Calculated properties

Within optB88-vdW, Sr2PtH4 (I4/mmm) (-2% biaxial strain in the (001) plane) is found to have a volume of 14.4 Å³ per atom.
PNO (I2₁2₁2₁) (under uniaxial strain of -1.6% in the [100] direction) was studied in PBEsol+D3(BJ), where its volume equals 12.0 Å³ per atom.
Ni₇Cu (Fm3̄m) was studied in HSE06, where its volume equals 11.1 Å³ per atom.
Within HISS, fluorite-type LaH₂ (Fm3̄m) is found to have a volume of 15.1 Å³ per atom. In the lab, it shows a volume of 15.17 Å³/atom (diffraction).
Within LDA, FePtNi (I4mm) (ε_biax = +0.8% in the (110) plane) is found to have a volume of 12.2 Å³ per atom.
BaMg₂SeS₂ (Immm) was studied in HSE06, where its volume equals 24.1 Å³ per atom.
chalcopyrite MgSiP₂ (under uniaxial strain of +2% in the [100] direction) was studied in PET-OMat-S (machine-learned potential), where its volume equals 21.3 Å³ per atom. When unstrained MgSiP2 (I-42d) is measured, the volume is 20.65 Å³/atom (diffraction).
Within PBEsol, Ag2In2TeSe3 (C2) is found to have a volume of 28.6 Å³ per atom.
Within r2SCAN, ScInS₂ (P6₃/mmc) (ε_biax = -3% in the (0001) plane) is found to have a volume of 21.5 Å³ per atom.
Cd2Zn2SeTe3 (P3m1) was studied in PBEsol, where its volume equals 29.5 Å³ per atom.
Mg₂SiO₄ (I4̄2d) (pressure: 6 GPa) was studied in PET-OMAD-S (machine-learned potential), where its volume equals 10.4 Å³ per atom. Experiment gives Mg2SiO4 (Pnma) at ambient pressure a volume of 10.37 Å³/atom (295 K, diffraction).
Mo₃W₂Ru (P4/mmm) was studied in optB88-vdW, where its volume equals 15.7 Å³ per atom.
Within SOGGA, Sr₂LaFe₂RuO₉ (P3̄m1) is found to have a volume of 11.4 Å³ per atom.
CaCu₂Zn₂B (P4/mmm) was studied in HISS, where its volume equals 15.3 Å³ per atom.
Within PET-OMat-S (machine-learned potential), ZnTe (P6₃/mmc) is found to have a volume of 24.2 Å³ per atom. In the lab, ZnTe (F-43m) shows a volume of 28.22 Å³/atom (diffraction).
CuInSiSe₄ (I4̄) was studied in MS0, where its volume equals 25.4 Å³ per atom.
Within r2SCAN+D3(BJ), FrLuTe₂ (P6₃/mmc) is found to have a volume of 38.4 Å³ per atom.
Within PBEsol, Nb₂Ta₄Mo₃ (P3̄m1) is found to have a volume of 16.7 Å³ per atom.
Within r2SCAN+D4, In₂C₃N₆ (C2/m) (under uniaxial strain of +3% in the [100] direction) is found to have a volume of 11.6 Å³ per atom.
Within PBEsol, shirokshinite (KNaMg₂Si₄O₁₀F₂) (under uniaxial strain of -3% in the [100] direction) is found to have a volume of 12.0 Å³ per atom. When unstrained KNaMg2Si4O10F2 (C2/m) is measured, the volume is 12.02 Å³/atom (diffraction).
ZrTi₃N₂ (Imma) (pressure: 8 GPa) was studied in PBEsol, where its volume equals 12.5 Å³ per atom.
CaSn₂O₅ (C2/c) was studied in r2SCAN, where its volume equals 14.0 Å³ per atom.
ThCr2Si2-type SrCo₂Si₂ (I4/mmm) (ε_biax = +1% in the (001) plane) was studied in LDA, where its volume equals 15.7 Å³ per atom.
Within PBEsol, PdPt4Ag4 (I4/mmm) is found to have a volume of 15.5 Å³ per atom.
Within MACE-MPA-0 (machine-learned potential), GeSi7 (Pmm2) (+2% uniaxial strain along [001]) is found to have a volume of 20.9 Å³ per atom.
In₃GaN₄ (P4̄m2) was studied in PBEsol, where its volume equals 14.4 Å³ per atom.
HfTiSi₂O₈ (I4̄m2) was studied in r2SCAN0+SOC, where its volume equals 10.1 Å³ per atom.
Rh (P6₃/mmc) (ε_biax = +2% in the (0001) plane) was studied in r2SCAN+SOC, where its volume equals 14.1 Å³ per atom. Experiment gives unstrained Rh (Fm-3m) a volume of 13.75 Å³/atom (diffraction).
Within GFN1-xTB (tight binding), Mo₃S₅Se (R3) (remark: doubtful: it relaxed to a cell whose proportions differ from the given one's by over 8%) is found to have a volume of 19.0 Å³ per atom.
antiperovskite Mn₃HgN was studied in PET-OMat-S (machine-learned potential) (remark: not the ground state), where its volume equals 13.2 Å³ per atom.
Within rMS-RPBEl, MgAg₂SnSe₄ (I4̄2m) is found to have a volume of 28.1 Å³ per atom.
Within SevenNet-l3i5 (machine-learned potential), MgZn₇S₆O₂ (P3m1) is found to have a volume of 18.2 Å³ per atom.